Calculated properties

| Compound | Symmetry | System | lab value | Theory | Result |
|---|---|---|---|---|---|
| defect chalcopyrite HgGa2S4 | I-4 | - | - | strained cells' stresses (r2SCAN) | longitudinal modulus, as AMSET was given it 75 GPa |
| orthorhombic MoSn2O6 | Cmmm | - | - | HSE06 | formation energy -1.72 eV/atom |
| monoclinic Bi2Sr2O2S3 | C2/m | - | - | Boltzmann equation in r2SCAN | share of the lattice thermal conductivity that is tunnelling between modes at 300 K by the Boltzmann equation in r2SCAN 15.15 %; ratio of the best direction's lattice thermal conductivity to the worst's at 300 K by the Boltzmann equation in r2SCAN 2.86; lattice thermal conductivity in r2SCAN at 300 K in the worst direction 0.99 W/(m K); mean width of the phonons, as a share of their frequency, at 300 K by the Boltzmann equation in r2SCAN 3.89 %; mean lattice thermal conductivity at 300 K by the Boltzmann equation in r2SCAN 1.75 W/(m K) |
| CdI2-type RhTe2 | - | - | - | vdW-DF3-opt2 | magnetic moment 0.00 μB/atom |
| (10-10) trigonal ordered HgSe0.8S0.2 surface | P3m1 | - | - | r2SCAN+rVV10 | surface energy 0.27 J/m2 |
| orthorhombic Fe14VGe | Cmmm | - | - | r2SCAN | formation energy -0.05 eV/atom |
| orthorhombic SnCaBa | Pnma | - | - | strained cells' stresses (r2SCAN+rVV10) | longitudinal modulus, as AMSET was given it 58 GPa |
| AlGe3C3N | Pm | - | - | r2SCAN | magnetic moment 0.00 μB/atom |
| MnFeAl | P-3m1 | no spin | - | r2SCAN | formation energy 0.17 eV/atom |
| Sm5Ir2Tl | I4/mcm | no spin | - | r2SCAN | volume 27.1 Å³/atom |
| InNb3O9 | P21 | gap: own, wavelength: 589, thickness: 500 | - | r2SCAN+rVV10 with independent particles and r2SCAN+rVV10's gap, at long wavelengths | long-wave refractive index by independent particles 2.40; long-wave birefringence by independent particles 0.021 |
| double perovskite ErBa2SbO6 | - | - | - | r2SCAN0 | density 7.55 g/cm³; energy above competing phases -123 meV/atom |
| scheelite-type VGdO4 | - | - | VGdO4 (I41/amd): volume = 13.86 Å³/atom (293 K, diffraction) | r2SCAN | volume 12.2 Å³/atom |
| orthorhombic InI2 | Pnna | - | density = 4.71 g/cm³ (298 K) | HSE06+D3 | computed least direct gap 2.10 eV; density 5.04 g/cm³; energy above competing phases 1 meV/atom |
| tetragonal Hg2CuBSe4 | I-4 | - | - | r2SCAN+rVV10 | shear modulus 24 GPa; Young's modulus 65 GPa |
| Mg3MoO6 | R3 | - | - | r2SCAN, of the electrons alone, at long wavelengths | birefringence 0.023; refractive index 2.062 |
| orthorhombic Pt2YSi | Pnma | - | - | r2SCAN | magnetic moment 0.00 μB/atom |
| cubic Al12Re | Im-3 | - | - | r2SCAN, harmonic | lowest optical phonon at Γ (negative if imaginary) by r2SCAN 159 cm⁻¹; highest phonon at Γ without the LO shift by r2SCAN 405 cm⁻¹; lowest phonon among the waves that double the cell (negative if imaginary) by r2SCAN 93 cm⁻¹; most imaginary phonon (negative, or 0 if there is none) by r2SCAN 0 cm⁻¹; top of the phonon spectrum by r2SCAN 405 cm⁻¹; mean phonon frequency by r2SCAN 244 cm⁻¹ |
| orthorhombic Bi2Au2Ca3 | Cmmm | - | - | r2SCAN+rVV10 | density 8.39 g/cm³; energy above competing phases 31 meV/atom; cohesive energy 3.62 eV/atom; states at Fermi level 0.30 per eV per atom |
| hexagonal SnZnNi6 | P-6m2 | - | - | r2SCAN | density 9.38 g/cm³; energy above competing phases 33 meV/atom; states at Fermi level 0.68 per eV per atom |
| tetragonal Ba2OTe | P4/nmm | - | - | r2SCAN+rVV10 | shear modulus 18 GPa; Young's modulus 47 GPa |
| Pt3Ga7 | Im-3m | - | - | r2SCAN | magnetic moment 0.00 μB/atom |
| (010) orthorhombic SrB4O7 surface | Pmn21 | - | - | r2SCAN+rVV10 | ionization potential 6.29 eV |
| tetragonal CdBeGe2Sb4 | I-4 | - | - | r2SCAN | shear modulus 31 GPa; Young's modulus 77 GPa |